Within rev-vdW-DF2, MgAgAs-type HfNiSn is found to have an isotropic shear modulus of 79.5 GPa, an isotropic Young's modulus of 199 GPa, an isotropic Poisson's ratio of 0.251, an elastic constant C11 of 250 GPa, an elastic constant C12 of 75.1 GPa and an elastic constant C13 of 75.1 GPa. As measured, it has a shear modulus of 65.9 GPa (half-Heusler, isotropic polycrystal, printed as c44, RUS), a Young's modulus of 161.1 GPa (half-Heusler, polycrystal, hot-pressed, RUS) and a Poisson's ratio of 0.223 (half-Heusler, polycrystal, RUS). VCl3 (R-3) was studied in HSE06+D3, where its theoretical least direct gap equals 2.50 eV. In experiments on VCl3 (R-3), the band gap is 2.08 eV (film, 1 layer, 4.3 K, scanning tunnelling spectroscopy). ErSi (Cmcm) was studied in PBE+D3, where its lattice constant a equals 4.184 Å, its lattice constant b equals 10.324 Å and its lattice constant c equals 3.762 Å. In the lab, it shows a = 4.195, b = 10.353, c = 3.779 Å (diffraction, on the paper's own axes). Within r²SCAN+rVV10, zircon-type HoVO4 is found to have an elastic constant C33 of 340 GPa, an elastic constant C44 of 51.1 GPa and an elastic constant C66 of 18.6 GPa. As measured, HoVO4 (I41/amd) has a C33 of 310.5 GPa, a C44 of 48.5 GPa and a C66 of 16.1 GPa. Ba2ZnWO6 (Fm-3m) was studied in r²SCANh, where its static permittivity equals 31.3. Experiment gives it a static permittivity of 28.1 (ceramic, at 8 GHz, sintered at 1340 C). Within r²SCAN+D3, fluorite CdF2 (Fm-3m) is found to have an isotropic shear modulus of 35.4 GPa, an isotropic Young's modulus of 96.4 GPa, an isotropic Poisson's ratio of 0.361, an elastic constant C11 of 194 GPa, an elastic constant C12 of 76.5 GPa and an elastic constant C13 of 76.5 GPa. Experiment gives it a shear modulus of 33 GPa, a Poisson's ratio of 0.36 (fluorite, 295 K, Hill average of single-crystal constants, ultrasonic pulse), a C11 of 186 GPa (fluorite, single crystal, 300 K, ultrasonic) and a C12 of 66.74 GPa. Within optB86b-vdW, LBO (LiB3O5) is found to have a volume of 9.0 Å³/atom. Experiment gives it a volume of 8.98 Å³/atom (173 K, diffraction). Within r²SCAN+rVV10, CsAg5Te3 (P42/mnm) is found to have a volume of 27.0 Å³/atom. When CsAg5Te3 (P42/mnm) is measured, the volume is 27.51 Å³/atom (diffraction).